Simulation summary

Mg3N2O8 [P21/c] (+1% uniaxial strain along [001]) was studied in PBE, where its lattice parameter a equals 4.674 Å, its lattice parameter b equals 8.399 Å, its length of lattice vector c equals 8.678 Å, its ρ equals 2.660 g cm⁻³, its nearest-neighbor distance averaged over all atoms equals 1.534 Å and its d_min(Mg–first shell) equals 2.001 Å.

Within HSE06@PBE, Al₂BiLuO₆ [R32, No. 155] is found to have a calculated lowest direct bandgap of 3.775 eV.

K₄P₂Zn [C222₁, No. 20] ((001) in-plane biaxial strain of +1.5%) was studied in PET-OMAD-S+D3(BJ) (machine-learned potential), where its atomic volume equals 28.9 Å³/atom. Experimentally, unstrained K4P2Zn (R-3m) has a volume of 34.53 Å³/atom (diffraction).

HfN₄Sc₃ [Pm-3m, No. 221] was studied in r2SCAN, where its frequency of the lowest Γ-point optical mode (negative values denote imaginary frequencies) equals 198.3 cm-1.